{"formula": "monoclinic TaNb₃O₈", "sg": "C2/m, #12", "case": "at 15 GPa", "xc": "PBE", "computed bandgap [eV]": 0.0}
{"formula": "tetragonal KGaSe₂", "sg": "I4̄2d, #122", "case": "biaxially strained by +2.4% in the (001) plane, cell otherwise fixed", "xc": "r2SCAN", "average distance from each atom to its closest neighbor [angstrom]": 2.672, "minimum distance from Ga to its nearest neighbors [angstrom]": 2.440, "longest Ga–neighbour distance in the first coordination sphere [angstrom]": 2.440}
{"formula": "orthorhombic Cs₄HFBr₂", "sg": "Cmmm, #65", "case": "-3.6% (010) biaxial strain", "xc": "PW91", "computed bandgap [eV]": 3.3}
{"formula": "HfS2", "case": "sheet, +3% biaxial strain in its plane", "xc": "PBE", "strain energy per atom [meV atom⁻¹]": 19.03, "mean in-plane 2D stress (positive = tensile) [N/m]": 2.549}
{"formula": "InGa5N6", "sg": "Cm", "xc": "PBE0@PBE", "computed bandgap [eV]": 3.1}
{"formula": "ReNiSb", "sg": "F-43m", "xc": "RPBE", "lowest zone-center optical phonon frequency (negative if imaginary) [1/cm]": 125.4}
{"formula": "orthorhombic Sc₃Al₂N₅", "sg": "Immm, #71", "xc": "r2SCAN", "remark": "doubtful: it includes the strain energy of another functional's geometry", "formation energy [eV atom⁻¹]": -1.8}
{"formula": "orthorhombic HfTiO₄", "sg": "P2₁2₁2, #18", "measured": "HfTiO4 (orthorhombic alpha-PbO2 type, disordered, Pbcn): formation enthalpy -2034 kJ/mol (powder, 298 K, oxide-melt solution calorimetry with tabulated oxide enthalpies)", "xc": "MACE-MPA-0+D3(BJ) (machine-learned potential)", "formation energy [eV atom⁻¹]": -3.5}
{"formula": "PbBr₂", "case": "two-dimensional crystal", "xc": "r2SCAN", "E_vac − E_VBM [eV]": 7.3}
{"formula": "tetragonal CsBaClBr₂", "sg": "P4/mmm, #123", "case": "same cell size and shape as CsPbClBr₂", "xc": "LDA", "computed direct band gap [eV]": 4.087}
{"formula": "monoclinic TaZrPt₂Te₈", "sg": "P2/m, #10", "xc": "AM05", "remark": "doubtful: it relaxed to a cell whose proportions differ from the given one's by over 8%", "electronic density of states near the Fermi level (within about 0.4 eV) [states/eV per atom]": 0.591}
{"formula": "hexagonal CoCu", "sg": "P6̄m2, #187", "xc": "PBE", "longitudinal wave speed cL in a polycrystal [km s⁻¹]": 5.325, "transverse wave speed cT in a polycrystalline solid [km s⁻¹]": 2.689, "Debye temperature derived from elastic moduli [K]": 397.9}
{"formula": "ScAlN2", "sg": "R-3m", "xc": "rSCAN", "directionally averaged hole effective mass (harmonic mean) [mₑ]": 0.485}
{"formula": "hexagonal GeTiO₄", "sg": "P6₃mc, #186", "xc": "PBEsol", "remark": "doubtful", "directionally averaged hole effective mass (harmonic mean) [mₑ]": 2.462}
{"formula": "rhombohedral In₅Ga₂P₄As₃", "sg": "R3m, #160", "case": "+2% (112̄0) biaxial strain", "xc": "PBE", "strain energy per atom [meV atom⁻¹]": 7.129, "mean in-plane normal stress in the tension-positive convention [GPa]": 2.196}
{"formula": "LuTlPI", "sg": "R3m", "case": "-3.6% biaxial strain in the (0001) plane", "xc": "TASK", "computed direct band gap [eV]": 3.399}
{"formula": "hexagonal Lu₂InGaO₆", "sg": "P6̄m2, #187", "xc": "SevenNet-0 (machine-learned potential)", "bulk modulus K [GPa]": 158}
{"formula": "trigonal YLuAl₂O₆", "sg": "P3̄m1, #164", "xc": "HSE06@PBE", "computed direct band gap [eV]": 5.687}
{"formula": "NbCoTe₂", "case": "two-dimensional crystal", "xc": "MACE-MPA-0 (machine-learned potential)", "remark": "without LO-TO splitting", "top zone-centre optical mode [1/cm]": 249}
{"formula": "orthorhombic AgAsS", "sg": "Pnma, #62", "xc": "MACE-MPA-0 (machine-learned potential)", "formation energy [eV atom⁻¹]": -0.1}
{"formula": "wurtzite AlN", "measured": "band gap 6.2 eV (2H, direct)", "xc": "GW (G0W0@PBE)", "computed direct band gap [eV]": 5.654}
{"formula": "Sn2SSe3", "case": "sheet", "xc": "LDA", "computed bandgap [eV]": 0.8}
{"formula": "orthorhombic Ge₃Si₅", "sg": "Cmm2, #35", "case": "at 2 GPa", "xc": "GFN1-xTB (tight binding)", "lowest zone-center optical phonon frequency (negative if imaginary) [1/cm]": 66.17}
{"formula": "orthorhombic K₂NaGaAs₂", "sg": "Ibam, #72", "case": "-2% (001) biaxial strain", "xc": "PBEsol", "strain energy per atom [meV atom⁻¹]": 3.690, "mean in-plane normal stress in the tension-positive convention [GPa]": -1.057}
{"formula": "monoclinic Sn₅SSe₂Te₂", "sg": "Cm, #8", "xc": "PET-OMat-S (machine-learned potential)", "remark": "without LO-TO splitting", "top zone-centre optical mode [1/cm]": 199}
{"formula": "BeO", "sg": "P42/mnm", "case": "-1% biaxial strain in the (001) plane", "measured": "unstrained BeO (beta, tetragonal, P42/mnm): density 2.69 g/cm³; unstrained BeO (β, P42/mnm): a = 4.75, c = 2.74 Å (high-temperature phase, prepared at 2100 C, X-ray diffraction)", "xc": "PBEsol", "lattice parameter a [angstrom]": 4.568, "lattice parameter c [angstrom]": 2.705, "crystallographic density Dx [g/cm^3]": 2.944, "average distance from each atom to its closest neighbor [angstrom]": 1.614, "minimum distance from O to its nearest neighbors [angstrom]": 1.614, "longest O–neighbour distance in the first coordination sphere [angstrom]": 1.662}
{"formula": "orthorhombic ZrTaSi₂", "sg": "Pmmm, #47", "case": "at 8 GPa", "xc": "PBE", "longest Ta–neighbour distance in the first coordination sphere [angstrom]": 2.639, "dilatation ΔV/V [%]": -5.079}
{"formula": "monoclinic PdCoGeSi", "sg": "Pm, #6", "xc": "PBEsol", "formation energy [eV atom⁻¹]": -0.5}
{"formula": "rhombohedral Cd₂SnGeO₆", "sg": "R3, #146", "case": "-1% (0001) biaxial strain", "xc": "PET-MAD-S 1.6 (machine-learned potential)", "strain energy per atom [meV atom⁻¹]": 2.822, "mean in-plane normal stress in the tension-positive convention [GPa]": -4.027}
{"formula": "PdMnSbBi", "sg": "P3m1", "case": "-1.5% biaxial strain in the (0001) plane", "xc": "PBEsol", "magnetization M [μB per atom]": 0.0}
{"formula": "rhombohedral KNaI₂", "sg": "R3̄m, #166", "xc": "PBEsol", "bulk modulus K [GPa]": 14}
{"formula": "orthorhombic AlB₅N₅P", "sg": "Amm2, #38", "xc": "PBE+D3(BJ)", "lattice parameter a [angstrom]": 6.435, "lattice parameter b [angstrom]": 2.682, "lattice parameter c [angstrom]": 14.42, "crystallographic density Dx [g/cm^3]": 2.429, "average distance from each atom to its closest neighbor [angstrom]": 1.501}